A (112̄0) slab of GaAlPSb [R3m, No. 160] (8.2 Å thin film) was studied in LDA, where its valence band maximum below the vacuum level equals 5.15 eV.
A (100) slab of Sc₂AlN₃ [C2/m, No. 12] (13.8 Å thin film) was studied in GGA-PBE, where its valence band maximum below the vacuum level equals 4.08 eV.
Within GGA-PBEsol, the (11-20) surface of TlInS2-III [P63/mmc] (9.6 Å film) is found to have a valence band maximum below the vacuum level of 4.67 eV.
A (101̄0) slab of wurtzite GaN [P6₃mc, No. 186] (11.2 Å thin film) was studied in revPBE+D3(BJ), where its valence band maximum below the vacuum level equals 5.54 eV. In experiments on GaN (P63mc), the ionisation energy is 7.5 eV (p-type; sum of electron affinity and band gap).
A 2D sheet of rhombohedral MoS₂ (4-layer stack) was studied in PBE+D3(BJ) (remark: doubtful), where its valence band maximum below the vacuum level equals 5.30 eV. As measured, MoS2 (2H monolayer, P63/mmc) has an ionisation energy of 6.02 eV (monolayer, UPS).
Within GGA-PBEsol, a (010) slab of CdZn₂SSe₂ [Cm, No. 8] (8.1 Å thin film) is found to have a valence band maximum below the vacuum level of 5.83 eV.
A (001) slab of InAs [Pa3̄, No. 205] (3.7 Å thin film) was studied in GGA-PBEsol, where its valence band maximum below the vacuum level equals 5.38 eV. Measurements on InAs (F-43m) find an ionisation energy of 5.31 eV (photothreshold).
Within RPBE, a (100) slab of GaAl₂SbAs₂ [I4̄m2, No. 119] (6.3 Å thin film) is found to have a valence band maximum below the vacuum level of 4.68 eV.
A sheet of r-BN [R3m] (2 layers) was studied in HSE (remark: doubtful), where its valence band maximum below the vacuum level equals 6.55 eV.
A (112̄0) slab of Li₂SbNbO₆ [R3̄, No. 148] (10.4 Å thin film) was studied in HSE06@PBE, where its valence band maximum below the vacuum level equals 8.48 eV.
A (101̄0) slab of wurtzite GaAs [P6₃mc, No. 186] (13.7 Å thin film) was studied in LDA, where its valence band maximum below the vacuum level equals 5.06 eV. In the lab, GaAs (F-43m) shows an ionisation energy of 5.5 eV (photoemission threshold).
Within GGA-PBE, a (100) slab of KLi₂PS₄ [I4̄2m, No. 121] (9.8 Å thin film) is found to have a valence band maximum below the vacuum level of 5.79 eV.
A (001) slab of orthorhombic InS (7.9 Å thin film) was studied in r2SCAN+D4, where its valence band maximum below the vacuum level equals 5.74 eV.
A (110) slab of zinc-blende CdSe [F4̄3m, No. 216] (6.6 Å thin film) was studied in LDA, where its valence band maximum below the vacuum level equals 5.73 eV. As measured, CdSe (phase not stated) has an ionisation energy of 6.62 eV (single crystal, (110) face, 1x1 surface).
A (010) slab of Nb₂AsP [Imm2, No. 44] (3.4 Å thin film) was studied in GGA-PBE, where its valence band maximum below the vacuum level equals 4.86 eV.
Within LDA, a sheet of SnBiSbTe4 [R3m] (2 layers) (remark: doubtful) is found to have a valence band maximum below the vacuum level of 4.96 eV.